At the HSE06 level, Na2NiSnTe4 (#82) shows an average volume per atom of 30.8 Å3/atom. At the GGA-PBEsol level, Fe2CoGe (#123) (biaxially strained by -0.5% in the (100) plane) shows an average DOS within approximately ±0.2 eV of the Fermi level of 0.886 states/eV per atom, a Fermi-surface average of vF of 1.855 10⁵ m/s, a spin polarisation in the vicinity of the Fermi level of -60.08 %, a maximum site-projected spin moment of 2.268 μ_B, an E_strained − E_unstrained of 0.243 meV atom⁻¹ and a mean in-plane normal stress in the tension-positive convention of -0.565 GPa. At the PET-OMAD-S (machine-learned potential) level, CdZn5SSe5 (Cm) shows a Voigt–Reuss–Hill shear modulus of 25.54 GPa, a polycrystalline Young's modulus (Hill) of 67.27 GPa, a Poisson's ratio (Voigt–Reuss–Hill average) of 0.317, a longitudinal sound velocity vl (polycrystalline) of 4.251 km/s, a polycrystalline transverse sound velocity of 2.200 km/s and a θD from the mean sound velocity of 258.9 K. At the r²SCAN level, Zr2V2CN3 (Pm) shows a ΔEf of -1.33 eV per atom. At the LDA level, LiTaOsSi (F-43m) shows a computed minimum direct band gap of 1.690 eV. At the GGA-PBEsol level, Ca3Al2GaSi2NbO14 (C2) shows a ⟨ε∞⟩ of 3.489 and a long-wavelength refractive index n∞ averaged over polarisation directions of 1.868. At the GGA-PBEsol level, Pd3In (#221) (remark: without LO-TO splitting) shows a highest Γ-point phonon frequency of 204 cm⁻¹. In experiments on AgGaSe2 (I-42d), the volume is 24.26 Å³/atom (diffraction). According to PBEsol+D3(BJ), AgGaSe2 (#115) has an average volume per atom of 23.7 Å3/atom. At the r2SCAN-L level, CaCuGa2Ge (I4mm) shows a ΔEf of -0.40 eV per atom. At the GGA-PBEsol level, Cs3Rb5S4 (Pm) shows an average volume per atom of 36.2 Å3/atom. According to GGA-PBEsol, Pb3SnSTe3 (#160) (remark: doubtful: the gap is so narrow that the bands may be inverted) has a conduction-band effective mass of 0.12 m0. At the SCAN+rVV10 level, AgAlTe2 (#31) (biaxially strained by +0.8% in the (100) plane) shows an E_strained − E_unstrained of 0.578 meV atom⁻¹ and a mean in-plane normal stress in the tension-positive convention of 0.500 GPa. At the rVV10 level, YGaH6 (#166) shows an average volume per atom of 8.8 Å3/atom. According to PET-MAD-S 1.6 (machine-learned potential), Ti2VMo9 (#71) has a polycrystalline transverse sound velocity of 2.887 km/s and a θD from the mean sound velocity of 385.9 K. According to r²SCAN, ordered GaP0.5As0.5 (#156) (biaxially strained by -1% in the (0001) plane) has an average volume per atom of 21.1 Å3/atom. Measurements on PdSe2 (Pbca) find a volume of 21.20 Å³/atom (diffraction). At the GGA-PBEsol level, PdSe2 (#58) shows an average volume per atom of 20.1 Å3/atom. At the DD-r2SCANH level, ordered Ga0.5Al0.5N (#160) (biaxially strained by +2.4% in the (0001) plane) shows a computed minimum direct band gap of 4.191 eV. According to GW (G₀W₀@r2SCAN), SnSi5C6 (#157) has a computed VBM–CBM gap of 3.26 eV. At the LDA level, CrMo2Os6Si3 (#71) shows an average DOS within approximately ±0.4 eV of the Fermi level of 0.898 states/eV per atom. According to GGA-PBEsol, InGeTe2 (#166) (biaxially strained by +3% in the (0001) plane) (remark: without LO-TO splitting) has a highest Γ-point phonon frequency of 139 cm⁻¹. At the WC level, Sr4N2ClI (#166) (keeping the Ca4N2ClI lattice) shows a computed VBM–CBM gap of 1.42 eV. According to GGA-PBEsol, VWCu2 (#65) (keeping the VWIr2 lattice) has an average DOS within approximately ±0.2 eV of the Fermi level of 1.104 states/eV per atom, a Fermi-surface average of vF of 2.740 10⁵ m/s, a polarization-averaged intraband plasma energy of 4.961 eV and a product of resistivity and electron mean free path, averaged over directions of 7.216 10⁻¹⁶ Ω m². According to MACE-MPA-0+D3(BJ) (machine-learned potential), InGa5Sb6 (#156) (remark: without LO-TO splitting) has a highest Γ-point phonon frequency of 212 cm⁻¹. At the r2SCAN+SOC level, Mn2CSb (P63/mmc) (on the lattice of Nb2CSb) shows an average DOS within approximately ±0.2 eV of the Fermi level of 0.735 states/eV per atom, a maximum site-projected spin moment of 3.700 μ_B and a largest magnitude of the atomic orbital moment μL of 0.007 μ_B. At the TM level, LiCuSi4P6 (#8) shows a ΔEf of -0.23 eV per atom. At the HSE06 level, MoN2F4 (P-1) (at 2 GPa) shows a net magnetic moment μ of 0.29 μ_B/atom. At the r²SCAN level, Cs2Li2ThO4 (#12) shows a conduction-band effective mass of 0.62 m0. At the GGA-PBEsol level, CuAgZnIn (#216) shows a lowest ω_opt(Γ) (< 0 if imaginary) of 97.09 cm⁻¹. At the rVV10 level, ordered GaTe0.5S0.5 (#186) (biaxially strained by +0.8% in the (0001) plane) shows a lowest ω_opt(Γ) (< 0 if imaginary) of 17.13 cm⁻¹. According to DD-RSH-CAM, ordered Hg0.25Mg0.75Se (#38) has a computed VBM–CBM gap of 2.61 eV. At the GGA-PBEsol level, Y2AlGaO6 (P21/c) shows a conduction-band effective mass of 0.49 m0. At the GGA-PBEsol level, CsAgMgTe2 (#119) (-1.5% [100] uniaxial strain) shows an average volume per atom of 31.9 Å3/atom.